DFT results

crystal & symmetry & case & method & remark & result & experimental value \\
\hline
trigonal GaAl5P5As & P3m1 & - & HSE06 & - & computed Eg^dir 2.712 eV & - \\
monoclinic SnV2O6 & C2/c & - & HSE06 & - & computed Eg^dir 0.873 eV; median ħω of optical transitions 3.200 eV & - \\
hexagonal Ge2Bi2Te5 & - & -0.8% (0001) biaxial strain & PBE0@PBE & - & computed Eg^dir 1.623 eV & - \\
rhombohedral PtN2O2 & R-3m & uniaxial strain ε = +1.2% along [1-100] & HSE06+D3(BJ) & - & computed Eg^dir 3.821 eV; median ħω of optical transitions 7.103 eV & - \\
rhombohedral Pb2Lu2ZnW2O12 & R-3 & - & HSE12s & - & computed Eg^dir 3.782 eV & - \\
monoclinic germanium tetrabromide (GeBr4) & C2/c & - & TASK & - & computed Eg^dir 4.270 eV & - \\
chalcopyrite zinc tin phosphide & - & -2% (001) biaxial strain & PBEsol & - & computed Eg^dir 0.811 eV & unstrained ZnSnP2 (I-42d): band gap = 1.45 eV (298 K) \\
monoclinic InAl4BAs6 & Cm & - & r2SCAN & - & computed Eg^dir 0.546 eV & - \\
rhombohedral KRb2Ag3BiSb & R3m & - & WC & - & computed Eg^dir 1.315 eV & - \\
Zn2LiGaSe4 & Amm2 & - & PBEsol & doubtful: the gap is so narrow that the bands may be crossed or inverted & computed Eg^dir 0.109 eV & - \\
hexagonal Sr6Ca6SnSi5 & P-6 & -0.75% (0001) biaxial strain & PBE0 & - & computed Eg^dir 1.054 eV & - \\
tetragonal SrCuSF & P4/nmm & uniaxial strain ε = -1.2% along [001] & HSE06 & - & computed Eg^dir 2.875 eV; median ħω of optical transitions 7.730 eV; E_strained − E_unstrained 0.659 meV/atom; uniaxial normal stress (compression negative) -0.851 GPa & unstrained SrCuSF (P4/nmm): band gap = 3.1 eV \\
orthorhombic ordered Cd0.5Zn0.5Se & Pmc2_1 & - & HSE06 & - & computed Eg^dir 1.846 eV; hole conductivity effective mass (directional harmonic mean) 0.352 m0 & Cd0.5Zn0.5Se (alloy, F-43m): band gap = 2.1 eV (experimental value quoted from Adachi's 2009 compilation) \\
C12H8AuN5O3 & C2 & +0.75% biaxial strain in the (001) plane & HSE06+D3(BJ) & - & computed Eg^dir 2.397 eV; hole conductivity effective mass (directional harmonic mean) 1.528 m0 & - \\
cubic krypton (Kr) & Fm-3m & - & M08-SO & - & computed Eg^dir 9.915 eV & Kr (solid, Fm-3m): band gap = 11.61 eV \\
C3Br3N3 & C2/c & on the lattice of C3Cl3N3 & r²SCAN50+SOC & - & computed Eg^dir 7.101 eV & - \\
Ga2Al2P3Sb & R3m & - & MS-B86bl & - & computed Eg^dir 0.296 eV & - \\
trigonal Bi4As2Se3 & P-3m1 & - & r²SCANh & - & computed Eg^dir 0.932 eV & - \\
Mg2Cd5Te7 & R3m & +2.25% biaxial strain in the (0001) plane & HSE06 & - & computed Eg^dir 1.647 eV; E_strained − E_unstrained 7.218 meV/atom; mean in-plane stress (negative in compression) 1.543 GPa & - \\
tetragonal antimony oxybromide (SbOBr) & P4/nmm & biaxially strained by +4.5% in the (001) plane, cell otherwise fixed & PBEsol & - & computed Eg^dir 1.700 eV & - \\
monoclinic C4H6N6O3 & C2/c & - & r²SCAN+D3(BJ)-ATM & - & computed Eg^dir 2.452 eV & - \\
2H-cuprous aluminate & - & - & HSE06 & - & computed Eg^dir 3.980 eV; hole conductivity effective mass (directional harmonic mean) 3.215 m0 & CuAlO2 (delafossite 3R, R-3m): hole mass = 0.6 m_e (single crystal, in the basal plane, 300 K, ARPES) \\
C12H4Cl4S4 & P21/c & at 2 GPa & HSE06+D3(BJ) & - & computed Eg^dir 3.235 eV; hole conductivity effective mass (directional harmonic mean) 4.032 m0 & - \\
In2Al5As4P3 & R3m & at 2 GPa & HSE06 & - & computed Eg^dir 1.994 eV & - \\
triclinic C8H14O6S2 & P-1 & - & B3LYP+SOC & - & computed Eg^dir 6.482 eV & - \\
rhombohedral Sb2Se2Te & R-3m & under uniaxial strain of +2% in the [0001] direction, other dimensions fixed & HSE06+D3 & - & computed Eg^dir 0.976 eV; E_strained − E_unstrained 0.771 meV/atom; uniaxial normal stress (compression negative) 0.466 GPa & - \\
monoclinic ordered Mg0.5Cd0.25Zn0.25Te & Cm & under uniaxial strain of -1.5% in the [001] direction, other dimensions fixed & TPSSh & - & computed Eg^dir 2.245 eV & - \\
Ga4In3P5As2 & R3m & +1.5% biaxial strain in the (0001) plane & HSE06 & - & computed Eg^dir 0.939 eV & - \\
orthorhombic ordered PbHg3Se2Te1.5S0.5 & Fmm2 & - & HSE06 & - & computed Eg^dir 0.827 eV & - \\
rhombohedral BSiAsN4 & R3 & - & HSE06 & - & computed Eg^dir 5.738 eV & - \\
Cd2Zn3S2Se3 & Imm2 & - & AM05 & - & computed Eg^dir 0.992 eV & - \\
cubic Pb3P4 & P-43m & - & HSE06 & - & computed Eg^dir 0.613 eV & - \\